Computed values

## (11-20)-oriented HfMoN<sub>2</sub> surface (P-6m2), 8.8 Å thick film
GGA-PBE results
E<sub>vac</sub> − E<sub>F</sub>: 3.6 eV

## (010)-oriented hafnium titanate surface (P2<sub>1</sub>/m), 7.3 Å thick film
SCAN results
remark: doubtful: it includes the strain energy of another functional's geometry
γ<sub>surf</sub>: 0.8 J/m^2

## RbZn<sub>4</sub>As<sub>3</sub> (P4/mmm)
HSEsol results
computed widest DOS gap near the Fermi level E<sub>F</sub>: 0.651 eV
computed energy gap between occupied and unoccupied states: 0.651 eV
lab value: band gap = 0.58 eV (polycrystal, Arrhenius fit of intrinsic resistivity above 595 K)

## (0001)-oriented α-gallium(III) oxide surface (R-3c), 6.8 Å thick film
PBE0@PBE results
computed direct band gap: 5.281 eV
lab value: bulk Ga2O3 (corundum, R-3c): smallest direct gap = 5.32 eV

## Ni4InSb (P-6m2), (11-20) surface, 4.3 Å film
DFT-LDA results
density of states within about 0.2 eV of the Fermi energy: 1.153 states/eV per atom

## HfWO<sub>5</sub> (Pmma), neutral Hf-on-W antisite, periodic cell with 28 atoms
GGA-PBEsol results
average outward relaxation of the first-neighbor shell around the defect: 0.107 angstrom
maximum change in position of a host atom: 0.307 angstrom

## hafnium silicate (I4<sub>1</sub>/amd), neutral Si monovacancy, 36-atom supercell, elemental reference states
GGA-PBE results
formation enthalpy: 14.8 eV

## AgNiCuAl (P4mm)
PET-OMat-S (machine-learned potential) results
formation enthalpy: -0.2 eV/atom

## Sr<sub>5</sub>P<sub>3</sub>O<sub>12</sub> (P-1)
GGA-PBE results
ρ: 4.776 g/cm³
mean NN distance: 1.909 angstrom
cell length a: 5.587 angstrom
lattice constant b: 5.601 angstrom
c-axis length: 8.036 angstrom
average bond length from P to its 6 closest atoms: 1.880 angstrom

## orthorhombic tridymite (silica) (C222<sub>1</sub>), (110) facet, 13.2 Å thick film
GGA-PBE results
valence band maximum below the vacuum level: 6.5 eV
lab value: SiO2 (amorphous): ionisation energy = 9.4 eV

## titanium orthosilicate (I-4m2)
HSE06 hybrid DFT results
computed bandgap energy: 3.6 eV

## (110)-oriented chalcopyrite copper gallium diselenide surface, 8.0 Å thick film
GGA-PBE results
mean NN distance: 2.394 angstrom
extent of the slab's atomic coordinates along the surface normal: 6.742 angstrom
minimum interatomic distance: 2.343 angstrom